Computed values

Q: What does r²SCAN give for Sc2CrZr3N6 (P2/m)?
A: The max. atomic moment is 2.32 μB, the μ0M is 0.00 T, the Fermi-level spin polarization magnitude is 0.00 % and the ferromagnetic stabilization energy relative to the lowest competing magnetic order is -5.6 meV per magnetic atom.

Q: What does r2SCAN+U give for Ba2Fe2GeO7 (P21)?
A: The max. atomic moment is 3.75 μB, the μ0M is 0.00 T and the ferromagnetic stabilization energy relative to the lowest competing magnetic order is -130 meV per magnetic atom.

Q: What does r2SCAN+U give for NiRh3SbO8 (R-3m)?
A: The max. atomic moment is 1.73 μB, the μ0M is 0.00 T and the ferromagnetic stabilization energy relative to the lowest competing magnetic order is -6 meV per magnetic atom.

Q: What does r²SCAN give for TcSi23O44(BO3) (P1) (remark: the magnetic order is undecided)?
A: The max. atomic moment is 2.40 μB, the μ0M is 0.05 T and the ferromagnetic stabilization energy relative to the lowest competing magnetic order is 0.0 meV per magnetic atom.

Task: estimate the r²SCAN result for L21 Ni2MnAl.
Answer: max. atomic moment 3.63 μB, μ0M 1.16 T, Fermi-level spin polarization magnitude 56 % and ferromagnetic stabilization energy relative to the lowest competing magnetic order 48 meV per magnetic atom

Q: What does r²SCAN give for Co3Ir (P-1)?
A: The max. atomic moment is 2.01 μB, the μ0M is 1.46 T, the Fermi-level spin polarization magnitude is 45 % and the ferromagnetic stabilization energy relative to the lowest competing magnetic order is 26 meV per magnetic atom.

Task: estimate the r²SCAN result for TiWCo6 (Fm-3m).
Answer: max. atomic moment 0.87 μB, μ0M 0.47 T and Fermi-level spin polarization magnitude 91 %

Q: What does r²SCAN give for Ni7Zn6Ge2 (R-3m) (remark: the magnetic order is undecided)?
A: The max. atomic moment is 0.29 μB, the μ0M is 0.06 T, the Fermi-level spin polarization magnitude is 15 % and the ferromagnetic stabilization energy relative to the lowest competing magnetic order is 0.0 meV per magnetic atom.

Q: What does HSEsol give for LiGdMg14Se16 (I4/mmm) (remark: the magnetic order is undecided)?
A: The max. atomic moment is 6.99 μB, the μ0M is 0.12 T and the ferromagnetic stabilization energy relative to the lowest competing magnetic order is 0.0 meV per magnetic atom.

Q: What does r²SCAN give for CrMn5RhIr5Pd (P4/mmm)?
A: The max. atomic moment is 3.91 μB, the μ0M is 0.03 T and the Fermi-level spin polarization magnitude is 6 %.

Task: estimate the r²SCAN result for Y6Mg5Si4 (Immm).
Answer: max. atomic moment 0.23 μB, μ0M 0.02 T, Fermi-level spin polarization magnitude 19 % and ferromagnetic stabilization energy relative to the lowest competing magnetic order 15 meV per magnetic atom

Q: What does r2SCAN+rVV10 give for EuAg15CdIn15Se16S16 (P1) (remark: the magnetic order is undecided)?
A: The max. atomic moment is 6.75 μB, the μ0M is 0.05 T and the ferromagnetic stabilization energy relative to the lowest competing magnetic order is 0.0 meV per magnetic atom.

Task: estimate the r²SCAN result for Ca3ZnMnO6 (R-3c).
Answer: max. atomic moment 2.48 μB, μ0M 0.00 T and ferromagnetic stabilization energy relative to the lowest competing magnetic order -9 meV per magnetic atom
In the lab, it shows an ordered moment of 2.43 μB (for Mn, neutron powder diffraction).

Task: estimate the r²SCAN result for NaPd3 (Pm-3m) (remark: the magnetic order is undecided).
Answer: max. atomic moment 0.17 μB, μ0M 0.09 T, Fermi-level spin polarization magnitude 1 % and ferromagnetic stabilization energy relative to the lowest competing magnetic order 1 meV per magnetic atom

Q: What does r²SCAN give for Zr24RuW7N48 (Cm) (remark: the magnetic order is undecided)?
A: The max. atomic moment is 0.74 μB, the μ0M is 0.02 T and the ferromagnetic stabilization energy relative to the lowest competing magnetic order is -1 meV per magnetic atom.

Task: estimate the r2SCAN+rVV10 result for LaBi5Se4S4 (R-3m) (remark: the magnetic order is undecided).
Answer: max. atomic moment 0.05 μB, μ0M 0.00 T and Fermi-level spin polarization magnitude 5 %